MoSTe, Re substituting for Mo (8-fold site) in a sheet, 1 in 12; DFT (r2SCAN); vacuum work function 4.23 eV
chalcopyrite CuGaS2 (I-42d), Sn substituting for Ga, 1 in 8; optB86b-vdW; computed ε(lowest unoccupied) − ε(highest occupied) 0.000 eV
CrS₂ (chromium disulfide) (R3m), Cl_S defect (site 1 of 2), site fraction 1/32; rVV10; total spin moment ms of the cell 1 μ_B; maximum atom-resolved spin moment 0.656 μ_B
Ni₈Al (I4/mmm), neutral V_Ni defect (next to 1 Al and 11 Ni), 27-atom simulation cell; DFT (r2SCAN); average DOS within approximately ±0.4 eV of the Fermi level 1.005 states/eV per atom; spin polarization around the Fermi energy -62.35 %; total spin moment ms of the cell 12.58 μ_B; maximum atom-resolved spin moment 0.679 μ_B
KBa₃Ru₂O₉ (P-3m1), S_O defect (5-fold site), site fraction 1/18; DFT (PBEsol) (remark: not the ground state; doubtful: the cell isn't fully relaxed); average DOS within approximately ±0.4 eV of the Fermi level 0.504 states/eV per atom; spin polarization around the Fermi energy 11.20 %; total spin moment ms of the cell 3.204 μ_B; maximum atom-resolved spin moment 1.018 μ_B
FeCo₂PtNi₄ (Pmmm), Zn_Fe defect, site fraction 1/4; DFT (PBEsol); unit cell dimension a 3.543 angstrom; length of lattice vector b 3.593 angstrom; c-axis length 7.035 angstrom; mean dopant-site bond length (CN = 12) 2.504 angstrom; change in average atomic volume 0.240 %
Cd₄Zn₃S₆Se (R3m), neutral Cdᵢ defect, 42-atom supercell, referenced to the pure elements; PET-OMat-S (machine-learned potential); energy of formation 2.27 eV
Ba₂Al (I4/mmm), Zn_Al defect, site fraction 1/9; optB88-vdW (remark: doubtful: it includes the strain energy of another functional's geometry); substitutional energy -0.33 eV
Pd₈Si₂S (P-1), neutral V_Si defect, 33-atom supercell, referenced to the pure elements; DFT (PBEsol) (remark: doubtful: it relaxed to a cell whose proportions differ from the given one's by over 8%); energy of formation 3.09 eV
Cs₅CuAs₂ (R-3m); hybrid DFT (HSE06); unit cell dimension a 6.258 angstrom; c-axis length 28.16 angstrom
Rb3TiCl6 (R-3); DFT (PBEsol); elastic stiffness constant C44 4.12 GPa; ω_max(Γ) of the simulation cell 292.7 cm⁻¹; maximum atom-resolved spin moment 0.829 μ_B; Poisson's ratio (Hill) 0.385; speed of sound (longitudinal, polycrystalline) 2.790 km s⁻¹; polycrystalline transverse sound velocity 1.208 km s⁻¹
SnGeN₂ (Ima2); DFT (r2SCAN); computed E_gap 0.96 eV
orthorhombic nickel monogermanide (Pnma); DFT (PBEsol); mean atomic volume 13.1 Å³/atom [experiment: volume 13.40 Å³/atom (diffraction)]
Mg2Si3O8 (C2/m), (110) surface, 14.2 Å film; PBEsol+D3(BJ); ionization potential (IP) 7.32 eV
BaGeOsO6 (P312), neutral Cu interstitial, 27-atom cell; LDA+U (remark: doubtful: the moment doesn't fit the electron count, so bands are partly filled on this k-mesh); total spin moment ms of the cell 3.419 μ_B; maximum atom-resolved spin moment 0.871 μ_B
CrB-type manganese monoboride, (001) surface, 13.2 Å slab; PBEsol+DMFT; maximum long-time d-shell magnetic moment in the paramagnetic phase 2.952 μ_B; instantaneous d-shell moment (maximum over sites) 3.245 μ_B
CoGe₂ (cobalt digermanide) (C2/m), (100) surface, 14.4 Å slab; DFT (LDA) (remark: doubtful: it includes the strain energy of another functional's geometry); E_surf 1.36 J/m^2
Sn4BiTe5 (R-3m), neutral Bi-on-Te antisite (site 1 of 3), 30-atom cell, from the pure elements; DFT (PBEsol) (remark: doubtful: it relaxed to a cell whose proportions differ from the given one's by over 8%); energy of formation 0.44 eV
La2Mo2O7 (I41/amd), Se substituting for O (next to 2 Mo), 1 in 28; hybrid DFT (HSE06); total spin moment ms of the cell 16 μ_B; maximum atom-resolved spin moment 1.377 μ_B
SrHOI (C2/m), neutral V_Sr defect, 32-atom simulation cell; hybrid DFT (HSE06) (remark: doubtful: the moment doesn't fit the electron count, so bands are partly filled on this k-mesh); computed largest spacing between adjacent energy levels near the Fermi level 4.187 eV; computed ε(lowest unoccupied) − ε(highest occupied) 0.000 eV; total spin moment ms of the cell 1 μ_B; maximum atom-resolved spin moment 0.571 μ_B
Zr₂MoSi₂ (P4/mbm), neutral V_Mo defect, 30-atom simulation cell; DFT (r2SCAN); average DOS within approximately ±0.4 eV of the Fermi level 0.397 states/eV per atom
Zr₂MoSi₆ (C222), neutral V_Si defect (next to 3 Mo, 5 Si and 2 Zr), 36-atom supercell, referenced to the pure elements; DFT (PBEsol); energy of formation 2.70 eV
La₂Cu₂Ga (P4/mbm); SevenNet-l3i5 (machine-learned potential); shear modulus (VRH average) 8.81 GPa; Hill Young's modulus EH 24.97 GPa; elastic stiffness constant C11 55.90 GPa; elastic stiffness constant C12 44.11 GPa; elastic stiffness constant C13 52.56 GPa; elastic stiffness constant C33 60.74 GPa
NbFeIr2 (P4/mmm), Ti substituting for Nb, 1 in 8; DFT (PBEsol); unit cell dimension a 3.831 angstrom; c-axis length 3.756 angstrom; mean dopant-site bond length (CN = 12) 2.681 angstrom; change in average atomic volume -0.340 %
Ti2MoAu (P4/mmm), (110) surface, 11.3 Å film; mBEEF (remark: doubtful: it includes the strain energy of another functional's geometry); E_surf 1.95 J/m^2
Bi₂SSeI₂, Cl_I defect (site 2 of 2) in a sheet, site fraction 1/12; hybrid DFT (HSE06) (remark: doubtful); ionization potential (IP) 6.62 eV
Pb2SeTe (Pmm2), P substituting for Se, 1 in 8; DFT (r2SCAN); substitutional energy 2.14 eV
ZnS (zinc monosulfide) (Cm), Se_Zn defect (site 2 of 5), site fraction 1/15; DFT (r2SCAN); substitutional energy 3.98 eV
Mg₃In₂Ga, (010)-oriented film, thickness ≈ 14 Å, indexed as {110} in the underlying tetragonal cell, Al substituted for the outermost Ga; HISS; computed E_gap 0.00 eV
CrSnO2 (P63/mmc), Cu substituting for Cr, 1 in 8; PBEsol+U (remark: doubtful: the run may have ended in a false, metastable or unconverged electronic or spin state); average DOS within approximately ±0.4 eV of the Fermi level 0.208 states/eV per atom; spin polarization around the Fermi energy -1.20 %; total spin moment ms of the cell 20.94 μ_B
Au₃Zn (P-6m2), (11-20) surface, 5.8 Å slab; DFT (PBEsol) (remark: doubtful); average DOS within approximately ±0.2 eV of the Fermi level 0.442 states/eV per atom
IrAl₅ (I4/mcm), neutral Hᵢ defect, 24-atom simulation cell; r²SCAN-L; average DOS within approximately ±0.4 eV of the Fermi level 0.260 states/eV per atom